Simulation summary

Within r2SCAN, tetragonal FeNi8 (I4/mmm, #139) is found to have a maximum atomic magnetic moment μ_max of 3.11 μB, a μ0M of 1.05 T, a spin polarization ratio at the Fermi energy (absolute value) of 57.9 % and an energetic preference for ferromagnetism over the lowest-lying alternative ordering of 57 meV per magnetic atom.
Mn3Se2S4 (P3m1) was studied in r2SCAN (remark: the magnetic order is undecided), where its maximum atomic magnetic moment μ_max equals 3.10 μB, its μ0M equals 0.57 T, its spin polarization ratio at the Fermi energy (absolute value) equals 94 % and its energetic preference for ferromagnetism over the lowest-lying alternative ordering equals 1 meV per magnetic atom.
Within r²SCAN+U+rVV10, LiVSi2O6 clinopyroxene (C2/c, #15) is found to have a maximum atomic magnetic moment μ_max of 1.49 μB, a μ0M of 0.00 T and an energetic preference for ferromagnetism over the lowest-lying alternative ordering of -18 meV per magnetic atom.
Within r²SCAN+U, monoclinic cobaltic fluoride (C2/c, #15) is found to have a maximum atomic magnetic moment μ_max of 3.11 μB, a μ0M of 0.00 T and an energetic preference for ferromagnetism over the lowest-lying alternative ordering of -130 meV per magnetic atom. In the lab, CoF3 (R-3c) shows an ordered moment of 4.4 μB (for Co, 4.2 K).
orthorhombic Dy3CrS6 (Pnnm, #58) was studied in HSE06 (remark: 4f moments left out; the magnetic order is undecided), where its maximum atomic magnetic moment μ_max equals 2.85 μB, its μ0M equals 0.18 T and its energetic preference for ferromagnetism over the lowest-lying alternative ordering equals 1 meV per magnetic atom.
Within r²SCAN+U, trigonal manganese(II) antimonate (P-31m, #162) is found to have a maximum atomic magnetic moment μ_max of 4.37 μB, a μ0M of 0.00 T and an energetic preference for ferromagnetism over the lowest-lying alternative ordering of -4 meV per magnetic atom. When it is measured, the saturation moment per atom is 0.5444 μB (powder, in a saturating field, 2.4 K, pulsed-field magnetisation up to 25 T). When MnSb2O6 (P321) is measured, the ordered moment is 4.12 μB (for Mn, 6 K, neutron powder diffraction).
Within r2SCAN, GdFeO3-type monostrontium ruthenate is found to have a maximum atomic magnetic moment μ_max of 1.13 μB, a μ0M of 0.38 T, a spin polarization ratio at the Fermi energy (absolute value) of 100 % and an energetic preference for ferromagnetism over the lowest-lying alternative ordering of 82 meV per magnetic atom. As measured, it has an ordered moment of 1.4 μB (for Ru, at a low temperature, by neutron diffraction, on a powder) and a saturation magnetisation of 0.25 T (orthorhombic, 0 K).
Within r2SCAN, rhombohedral TaNi (R-3m, #166) (remark: the magnetic order is undecided) is found to have a maximum atomic magnetic moment μ_max of 0.54 μB, a μ0M of 0.11 T, a spin polarization ratio at the Fermi energy (absolute value) of 3 % and an energetic preference for ferromagnetism over the lowest-lying alternative ordering of 0.0 meV per magnetic atom.
tetragonal Fe8Pt (I4/mmm, #139) was studied in r2SCAN, where its maximum atomic magnetic moment μ_max equals 2.91 μB, its μ0M equals 2.37 T, its spin polarization ratio at the Fermi energy (absolute value) equals 42 % and its energetic preference for ferromagnetism over the lowest-lying alternative ordering equals 195 meV per magnetic atom.
Within r2SCAN, Hg-1212 (Hg1212) is found to have a maximum atomic magnetic moment μ_max of 0.47 μB, a μ0M of 0.00 T and an energetic preference for ferromagnetism over the lowest-lying alternative ordering of -43 meV per magnetic atom.
tetragonal LuMn2Ga2C (P4/mmm, #123) was studied in r2SCAN, where its maximum atomic magnetic moment μ_max equals 2.73 μB, its μ0M equals 0.00 T, its spin polarization ratio at the Fermi energy (absolute value) equals 0.00 % and its energetic preference for ferromagnetism over the lowest-lying alternative ordering equals -44 meV per magnetic atom.
rhombohedral Co4Ga3Ge (R3, #146) was studied in r2SCAN, where its maximum atomic magnetic moment μ_max equals 0.98 μB, its μ0M equals 0.38 T, its spin polarization ratio at the Fermi energy (absolute value) equals 72 % and its energetic preference for ferromagnetism over the lowest-lying alternative ordering equals 21 meV per magnetic atom.
orthorhombic Ce3Rh2Ga2 (Pbcm, #57) was studied in r2SCAN, where its maximum atomic magnetic moment μ_max equals 0.94 μB, its μ0M equals 0.00 T, its spin polarization ratio at the Fermi energy (absolute value) equals 0.00 % and its energetic preference for ferromagnetism over the lowest-lying alternative ordering equals -6 meV per magnetic atom.
tetragonal calcium manganese germanium garnet (I4_1/a, #88) was studied in r²SCAN+U, where its maximum atomic magnetic moment μ_max equals 3.38 μB, its μ0M equals 0.00 T and its energetic preference for ferromagnetism over the lowest-lying alternative ordering equals -2 meV per magnetic atom.
Within PBEsol, orthorhombic LaMnSi2 (Cmcm, #63) (remark: the magnetic order is undecided) is found to have a maximum atomic magnetic moment μ_max of 1.76 μB, a μ0M of 0.30 T, a spin polarization ratio at the Fermi energy (absolute value) of 15 % and an energetic preference for ferromagnetism over the lowest-lying alternative ordering of 2 meV per magnetic atom. As measured, LaMnSi2 (Cmcm) has an ordered moment of 2.07 μB (TbFeSi2 type, for Mn, neutron diffraction) and a net moment of 0.45 μB/atom (extrapolated to infinite field, at 4.2 K, by magnetic measurements, on a polycrystal).
Within r²SCAN+rVV10, trigonal CrZrSe4 (P3m1, #156) (remark: the magnetic order is undecided) is found to have a maximum atomic magnetic moment μ_max of 2.79 μB, a μ0M of 0.00 T, a spin polarization ratio at the Fermi energy (absolute value) of 0.00 % and an energetic preference for ferromagnetism over the lowest-lying alternative ordering of -3.4 meV per magnetic atom.
antipovite (Cu5O2(PO4)2) was studied in r²SCAN+U, where its maximum atomic magnetic moment μ_max equals 0.70 μB, its μ0M equals 0.00 T and its energetic preference for ferromagnetism over the lowest-lying alternative ordering equals -16 meV per magnetic atom.
PbMnF6 (Fm-3m) was studied in r2SCAN, where its maximum atomic magnetic moment μ_max equals 2.47 μB, its μ0M equals 0.00 T and its energetic preference for ferromagnetism over the lowest-lying alternative ordering equals -3 meV per magnetic atom.
Within r²SCAN+U, NaCu3F7 (C2/c) is found to have a maximum atomic magnetic moment μ_max of 0.80 μB, a μ0M of 0.00 T and an energetic preference for ferromagnetism over the lowest-lying alternative ordering of -18 meV per magnetic atom.
Hf2Co7 (Fmmm) was studied in r2SCAN, where its maximum atomic magnetic moment μ_max equals 1.76 μB, its μ0M equals 0.98 T, its spin polarization ratio at the Fermi energy (absolute value) equals 58 % and its energetic preference for ferromagnetism over the lowest-lying alternative ordering equals 59 meV per magnetic atom.
rhombohedral MgVO2 (R-3m, #166) was studied in r²SCAN+U, where its maximum atomic magnetic moment μ_max equals 2.18 μB, its μ0M equals 0.00 T and its energetic preference for ferromagnetism over the lowest-lying alternative ordering equals -257 meV per magnetic atom.
Fe3Ni13 (P-6m2) was studied in r2SCAN, where its maximum atomic magnetic moment μ_max equals 3.15 μB, its μ0M equals 1.24 T, its spin polarization ratio at the Fermi energy (absolute value) equals 64 % and its energetic preference for ferromagnetism over the lowest-lying alternative ordering equals 35 meV per magnetic atom.
monoclinic Mo4O11 (Pc, #7) was studied in r²SCAN+U, where its maximum atomic magnetic moment μ_max equals 1.27 μB, its μ0M equals 0.03 T and its energetic preference for ferromagnetism over the lowest-lying alternative ordering equals -48 meV per magnetic atom.
Within r2SCAN, rhombohedral Y3ThFe8 (R3m, #160) is found to have a maximum atomic magnetic moment μ_max of 2.61 μB, a μ0M of 0.89 T, a spin polarization ratio at the Fermi energy (absolute value) of 65 % and an energetic preference for ferromagnetism over the lowest-lying alternative ordering of 74 meV per magnetic atom.
orthorhombic Sc2Fe3Ga4 (Cmc2_1, #36) was studied in r2SCAN, where its maximum atomic magnetic moment μ_max equals 2.54 μB, its μ0M equals 0.00 T, its spin polarization ratio at the Fermi energy (absolute value) equals 0.00 % and its energetic preference for ferromagnetism over the lowest-lying alternative ordering equals -84 meV per magnetic atom.
hexagonal Gd3Ni7B2 (P6_3/mmc, #194) was studied in r2SCAN (remark: the magnetic order is undecided), where its maximum atomic magnetic moment μ_max equals 7.12 μB, its μ0M equals 0.53 T, its spin polarization ratio at the Fermi energy (absolute value) equals 9 % and its energetic preference for ferromagnetism over the lowest-lying alternative ordering equals -4 meV per magnetic atom. Experiment gives Gd3Ni7B2 (P63/mmc) a saturation moment per atom of 1.74 μB (4.2 K, at 7 T).
NiAsO3 (P1) was studied in r²SCAN+U, where its maximum atomic magnetic moment μ_max equals 1.68 μB, its μ0M equals 0.00 T and its energetic preference for ferromagnetism over the lowest-lying alternative ordering equals -1.6 meV per magnetic atom.
Within r2SCAN, tetragonal Y2Co3P4 (P-4m2, #115) (remark: the magnetic order is undecided) is found to have a maximum atomic magnetic moment μ_max of 0.77 μB, a μ0M of 0.06 T and a spin polarization ratio at the Fermi energy (absolute value) of 6 %.
Within r²SCAN+U, triclinic Cu2Mg(PO4)2 (P1, #1) is found to have a maximum atomic magnetic moment μ_max of 0.76 μB, a μ0M of 0.00 T and an energetic preference for ferromagnetism over the lowest-lying alternative ordering of -4 meV per magnetic atom.
Ti6TlSb (Amm2) was studied in r2SCAN, where its maximum atomic magnetic moment μ_max equals 0.93 μB, its μ0M equals 0.00 T and its spin polarization ratio at the Fermi energy (absolute value) equals 0.00 %.
orthorhombic Ti2VO4 (Imma, #74) was studied in HSEsol, where its maximum atomic magnetic moment μ_max equals 2.06 μB and its μ0M equals 0.00 T.
Within r2SCAN, tetragonal V2O(PO4) is found to have a maximum atomic magnetic moment μ_max of 1.91 μB, a μ0M of 0.65 T, a spin polarization ratio at the Fermi energy (absolute value) of 100 % and an energetic preference for ferromagnetism over the lowest-lying alternative ordering of 8 meV per magnetic atom. In the lab, V2O(PO4) (C2/c) shows an ordered moment of 1.2 μB (single crystal, for V, 4 K, single-crystal neutron diffraction). In the lab, VP0.5O2.5 (alloy, C2/c) shows a saturation moment per atom of 0.0675 μB (2 K, magnetisation).